Computed values

r²SCAN predicts that yttrium scandium gallium nitride (Y3Sc2GaN6) (space group Cmmm, no. 65) has a lowest zone-center optical phonon frequency (negative if imaginary) of -239.3 cm-1.
PET-OMat-S (machine-learned potential) predicts that gold silicide (Au4Si) (space group I-42m, no. 121) (under uniaxial strain of -1.5% in the [110] direction) has a lowest zone-center optical phonon frequency (negative if imaginary) of 27.14 cm-1.
GGA-PBEsol gives monoclinic cobalt diarsenide (under uniaxial strain of -0.5% in the [010] direction) a lowest zone-center optical phonon frequency (negative if imaginary) of 101.7 cm-1, a mean phonon thermal conductivity κ_ph at a temperature of 300 K of 27.84 W/(m·K) and an orientation-averaged phonon thermal conductivity at room temperature for isotopically pure material of 27.84 W/(m·K). In experiments on unstrained CoAs2 (P21/c), the thermal conductivity is 11.7 W/(m K) (polycrystal, 300 K, total thermal conductivity).
PET-OMAD-S (machine-learned potential) predicts that strontium calcium bismuth iodide (SrCaBiI) (space group R3m, no. 160) has a lowest zone-center optical phonon frequency (negative if imaginary) of 47.99 cm-1.
r²SCAN predicts that Sn3Si5 (space group R3m) (at 8 GPa) has a lowest zone-center optical phonon frequency (negative if imaginary) of 43.33 cm-1.
HSE predicts that LiCuGa2Se2S2 (space group C2, no. 5) (+2.4% equibiaxial strain in (010)) has a lowest zone-center optical phonon frequency (negative if imaginary) of 72.76 cm-1.
HSE predicts that T′-La2CuO4 (space group I4/mmm) (+2% biaxial strain in the (110) plane) has a lowest zone-center optical phonon frequency (negative if imaginary) of 105.8 cm-1.
r²SCAN predicts that Os2Se5 (space group C2/m) has a lowest zone-center optical phonon frequency (negative if imaginary) of 38.03 cm-1.